Computed values

compound & symmetry & system & functional & remark & result & observed \\
\hline
SiGe2C & P-6m2 & - & PET-OMAD-S (machine-learned potential) & - & lowest Γ-point phonon frequency excluding acoustic modes (imaginary reported as negative) -42.52 cm^-1 & - \\
hexagonal cadmium sulphide & - & - & PBEsol & - & V/N 24.8 Å³ per atom & volume 25.12 Å³/atom (diffraction) \\
vanadium diselenide & - & sheet, uniaxial ε = +1.5% along the shortest lattice translation & PBE & doubtful & magnetic moment per atom 0.25 μB per atom & - \\
Ti2CN & R-3m, no. 166 & uniaxially strained by +4.5% along [1-100] & GFN1-xTB (tight binding) & - & V/N 9.7 Å³ per atom & - \\
InGaBAs3 & P3m1, no. 156 & - & PET-OMAD-S (machine-learned potential) & - & V/N 21.2 Å³ per atom & - \\
Ga2AlAs3 & Imm2 & -0.8% biaxial strain in the (001) plane & PET-OMat-S (machine-learned potential) & - & V/N 23.5 Å³ per atom & - \\
cubic STO & - & -3.6% biaxial strain in (110), no Poisson relaxation & PBEsol & - & ⟨ε∞⟩ 6.280 & unstrained SrTiO3 (Pm-3m): electronic permittivity 6.2 (from n squared) \\
BaNCTeCl & P21/m, no. 11 & - & SevenNet-l3i5 (machine-learned potential) & without LO-TO splitting & highest optical phonon frequency at Γ 2044 cm^-1 & - \\
NaH & Fm-3m & +1% biaxial strain in the (001) plane & HSE06 & - & theoretical direct band gap 5.726 eV & - \\
ordered AlP0.75As0.25 & R3m, no. 160 & - & PBE & - & a-axis lattice constant 3.932 Å; lattice parameter c 38.53 Å; ρ_calc 2.663 g/cm^3; average nearest-neighbour interatomic distance 2.393 Å; distance from phosphorus to the closest atom in its first coordination shell 2.383 Å; longest center-to-vertex distance in the P coordination polyhedron 2.399 Å & - \\
SnSi3O8 & Fmm2 & on the lattice of GeSi3O8 & PBE & - & theoretical direct band gap 3.393 eV & - \\
ordered Sn0.1Si0.4Ge0.5 & R3m, no. 160 & - & GFN1-xTB (tight binding) & doubtful: the gap is so narrow that the bands may be crossed or inverted & theoretical direct band gap 0.697 eV & - \\
Sc4AlInN6 & Pm, no. 6 & - & revPBE & - & theoretical band-gap energy 0.93 eV & - \\
TiIn3O6 & R3, no. 146 & - & HSE03 & - & theoretical band-gap energy 0.00 eV & - \\
BVO4 & I-4, no. 82 & - & PBEsol & without LO-TO splitting & highest optical phonon frequency at Γ 1082 cm^-1 & - \\
ordered Hf0.25Ti0.75N & R-3m, no. 166 & - & PBEsol & - & a-axis lattice constant 3.036 Å; lattice parameter c 29.59 Å; ρ_calc 7.976 g/cm^3; average nearest-neighbour interatomic distance 2.133 Å & - \\
AlBN2 & Imm2, no. 44 & uniaxially strained by +1.6% along [010] & r2SCAN+D3(BJ) & - & a-axis lattice constant 2.667 Å; b-axis lattice constant 25.55 Å; lattice parameter c 4.537 Å; ρ_calc 2.828 g/cm^3; average nearest-neighbour interatomic distance 1.622 Å; distance from nitrogen to the closest atom in its first coordination shell 1.472 Å & - \\
rock-salt TiN & Fm-3m & - & AM05 & - & bulk modulus 304 GPa & bulk modulus 292 GPa \\
Fe3Sb & Pm-3m, no. 221 & - & PBEsol & - & electronic density of states near the Fermi level (within about 0.2 eV) 1.144 states/eV per atom; average Fermi velocity 2.634 10⁵ m/s; spin polarization near EF -38.45 %; G_VRH 49.12 GPa; Young's modulus (Voigt–Reuss–Hill average) 130.9 GPa; c11 162.9 GPa & - \\
Ga4AsSb2P & Pm & - & PBE & - & bulk modulus 53 GPa & - \\
Ni2AgCuAl2 & Amm2, no. 38 & +3.6% biaxial strain in (001), no Poisson relaxation & PBEsol & - & average nearest-neighbour interatomic distance 2.481 Å; distance from aluminum to the closest atom in its first coordination shell 2.459 Å; longest center-to-vertex distance in the Al coordination polyhedron 3.201 Å & - \\
ordered Mg0.5Cd0.5C6 & P6/mmm, no. 191 & at 5 GPa & PBEsol & doubtful & electronic density of states near the Fermi level (within about 0.4 eV) 0.141 states/eV per atom & - \\
PbGeO2 & Cm, no. 8 & - & rev-vdW-DF2 & doubtful & directionally averaged hole effective mass (harmonic mean) 0.601 mₑ & - \\
Mg3CdZn2O6 & Cm & - & PBEsol & - & formation enthalpy -2.04 eV per atom & - \\